Calculated properties

Compound; Space group; Case; Theory; Remark; Result; lab value
TiZrSe4; I-4m2, tetragonal; uniaxial strain ∥ [100]: -1.5%; DFT-PBEsol; -; "unit-cell edge length c 10.54 Å; theoretical density 5.414 g/cm3; mean nearest-neighbour distance 2.547 Å; shortest center-to-vertex distance in the Ti coordination polyhedron 2.525 Å; maximum distance from Ti to its first-shell neighbors 2.595 Å; ⟨ε⊥⟩ 0.341 %"; -
gamma′-NiFe3N; -; uniaxial strain ∥ [110]: -1.5%; DFT (LDA); -; calculated band gap 0.0 eV; -
ZnPb2S2Se; P3m1, trigonal; -; DFT-PBEsol; -; V/N 23 Å3/atom; -
LiMnF3; R-3; -; DFT-r2SCAN; not the ground state; largest on-site spin moment 4.231 μB; -
WSnHfSe6; P3m1; on the lattice of VSnHfSe6; rev-vdW-DF2; -; density of states N(E) averaged over approximately EF ± 0.2 eV 0.229 states/eV per atom; -
SnSSe; P3m1, trigonal; under biaxial strain of +1.6% in the (0001) plane; r2SCANh; -; calculated min. direct gap 1.559 eV; -
BiSnCuIn; P3m1, trigonal; -; rev-vdW-DF2; doubtful; Fermi-surface average of vF 8.347 10⁵ m/s; -
Ge2SSe; Pmc21, orthorhombic; under biaxial strain of +3% in the (001) plane; GW (G0W0@PBE); -; calculated min. direct gap 1.588 eV; unstrained Ge2SSe (alloy, Pnma): smallest direct gap = 1.38 eV (polarised absorption and photoreflectance)
GaIn2P3; P3m1, trigonal; at the lattice parameters of In2GaAs3; DFT-PBE; doubtful: the gap is so narrow that the bands may be crossed or inverted; calculated min. direct gap 0.090 eV; -
tetragonal VLaO4; I41/amd, tetragonal; under biaxial strain of +2% in the (100) plane; DFT-PBEsol; -; V/N 15 Å3/atom; unstrained VLaO4 (P21/c): volume = 13.90 Å³/atom (293 K, diffraction)
Ga2PtLi; Fm-3m, cubic; -; DFT-PBEsol; -; "density of states N(E) averaged over approximately EF ± 0.2 eV 0.225 states/eV per atom; Fermi-surface average of vF 10.81 10⁵ m/s; arithmetic mean of the Voigt and Reuss shear moduli 38.03 GPa; polycrystalline Young's modulus (Hill) 103.1 GPa; stiffness matrix element C11 138.5 GPa; stiffness matrix element C12 109.9 GPa"; -
wurtzite AlAs; P63mc; -; DFT-PBEsol; -; "stiffness matrix element C13 36.52 GPa; stiffness matrix element C33 146.8 GPa; stiffness matrix element C44 30.96 GPa; VRH Poisson's ratio 0.277; empirical-model Hv 5.738 GPa; vL (polycrystal) 5.772 km/s"; "AlAs (F-43m): Knoop hardness = 5 GPa, longitudinal speed of sound = 5.7 km/s (approximate, derived from GaAs/AlAs superlattice line frequencies with elastic model, along growth axis, Raman folded acoustic phonons); AlAs (zincblende, F-43m): Poisson's ratio = 0.3"
AlSiGeTaO8; I-4m2, tetragonal; under biaxial strain of +1% in the (001) plane; PET-OMat-S (machine-learned potential); -; V/N 10 Å3/atom; -
WC-type MoP; -; -; AM05; -; "density of states N(E) averaged over approximately EF ± 0.2 eV 0.385 states/eV per atom; Fermi-surface average of vF 6.288 10⁵ m/s"; -
Sn8CoY2; P4/mmm, tetragonal; -; r2SCAN+rVV10; -; min. optical phonon freq. at Γ (imag. as negative) 35.70 cm⁻¹; -
AlGaIn2O6; Cm, monoclinic; under biaxial strain of -2% in the (001) plane; DFT-PBEsol; -; V/N 11 Å3/atom; -
Si2CGe; I-42d; +2% biaxial strain in the (001) plane; DFT-PBEsol; -; "strain energy 8.160 meV atom⁻¹; mean biaxial stress (tension positive) 4.322 GPa"; -
VFe; Pm-3m; -1.5% biaxial strain in the (001) plane; DFT-PBEsol; -; "density of states N(E) averaged over approximately EF ± 0.2 eV 1.340 states/eV per atom; Fermi-surface average of vF 2.762 10⁵ m/s; spin polarization near the Fermi level 60.90 %; largest on-site spin moment 0.870 μB; strain energy 3.248 meV atom⁻¹; mean biaxial stress (tension positive) -3.066 GPa"; unstrained VFe (Pm-3m): ordered moment = 0.91 μB (for Fe, ordered alloy, average Fe moment)
AlIn2; I4/mmm, tetragonal; -; DFT-PBE; -; density of states N(E) averaged over approximately EF ± 0.2 eV 0.477 states/eV per atom; -
BiLiNa2O4; P-6m2, hexagonal; -; DFT-PBE; doubtful; density of states N(E) averaged over approximately EF ± 0.2 eV 0.322 states/eV per atom; -
AlSb; F-43m; +1.6% biaxial strain in the (001) plane; PBEsol+D3(BJ)-ATM; -; "strain energy 3.575 meV atom⁻¹; mean biaxial stress (tension positive) 1.242 GPa"; -
Pb3Se2Te; C2/c, monoclinic; under biaxial strain of -2.4% in the (100) plane; WC; doubtful: the gap is so narrow that the bands may be crossed or inverted; calculated min. direct gap 0.359 eV; -
TiSi; Cmmm, orthorhombic; under biaxial strain of -4.5% in the (001) plane; DFT (LDA); -; calculated band gap 0.0 eV; unstrained TiSi (Pnma): band gap = 0 eV (metallic, no gap)
ReMoW2Se8; P3m1, trigonal; uniaxial strain ∥ [1-100]: -2%; PBE+D3(BJ); -; net magnetization 0.0 Bohr magnetons per atom; -
CoScLiF6; P42nm, tetragonal; -; DFT-r2SCAN; -; net magnetization 0.3 Bohr magnetons per atom; -
Co3Mn9O16; P-4m2, tetragonal; -; PBE+U; -; net magnetization 0.1 Bohr magnetons per atom; -
ZrFe3Cs2F12; R-3m, rhombohedral; -; DFT-PBE; doubtful: the gap is so narrow that the bands may be inverted; me* 3.55 m_e; -
W2NbC3; P-3m1; -; PW91; -; density of states at the Fermi level 0.424 states/eV per atom; -
BN; -; atomically thin sheet; PBEsol0; -; ionization potential 7.1 eV; -
TaPb2ScO6; Pmm2, orthorhombic; -; DFT (LDA); doubtful: it includes the strain energy of another functional's geometry; heat of formation -2.7 eV atom⁻¹; -
Pt2Co3Mn3; P4mm, tetragonal; +2% (001) biaxial strain, out-of-plane dimension fixed; MACE-MPA-0 (machine-learned potential); not the ground state; "strain energy 9.230 meV atom⁻¹; mean biaxial stress (tension positive) 5.437 GPa"; -
Sc2PCl2I; -; sheet; DFT-PBEsol; -; ionization potential 4.7 eV; -